Computed values

Compound	Space group	Case	Functional	Remark	Result	observed
Cr3PbP	P-421m	on the lattice of Cr3SnP	GGA-PBEsol	doubtful	DOS within ~0.2 eV of EF 0.641 states/eV per atom; DOS spin polarization near EF 35.32 %; maximum site-projected spin moment 2.212 μB	-
CoS	P63/mmc	at 2 GPa	LAK	-	DOS within ~0.2 eV of EF 0.513 states/eV per atom; average Fermi velocity 3.669 10⁵ m/s	-
GaZn₄Ni₅	P4/m	-3.6% uniaxial strain along [001], other dimensions held	DFT-LDA	-	DOS within ~0.2 eV of EF 0.450 states/eV per atom	-
MnCaSi	P4/nmm	-0.75% uniaxial strain along [001]	DFT-LDA	-	DOS within ~0.2 eV of EF 0.768 states/eV per atom; DOS spin polarization near EF -5.43 %; maximum site-projected spin moment 1.870 μB	unstrained MnCaSi (P4/nmm): ordered moment 3.27 μB (powder, for Mn, neutron diffraction)